First-principles data

According to DFT (LDA), tetragonal AgCu9 [P4/mmm] (remark: doubtful: it includes the strain energy of another functional's geometry) has a formation energy of 0.1 eV/atom.
At the r2SCAN0 level, a Cd dopant on a Tl site (site 2 of 2) in monoclinic LaScTl2Se4 [P2/m] (1 out of 8) (remark: doubtful: a hybrid seldom loses a moment, so this one has probably kept a false state from its start) shows a computed widest gap near the Fermi level of 1.329 eV, a computed gap between filled and empty levels of 0.000 eV, a net spin moment of the cell of 0.000 μB and a largest spin moment on one atom of 0.000 μB.
At the TASK level, ZrSSe [Pmn21] shows a computed widest gap near the Fermi level of 1.457 eV and a computed gap between filled and empty levels of 1.457 eV. When ZrSSe (alloy, P-3m1) is measured, the band gap is 1.32 eV (optical absorption).
At the r2SCAN+rVV10 level, a Te dopant on a S site (site 5 of 9) in triclinic Nb2S9 [P-1] (dopant: Te, 2.78%) shows a computed widest gap near the Fermi level of 1.133 eV and a computed gap between filled and empty levels of 1.133 eV.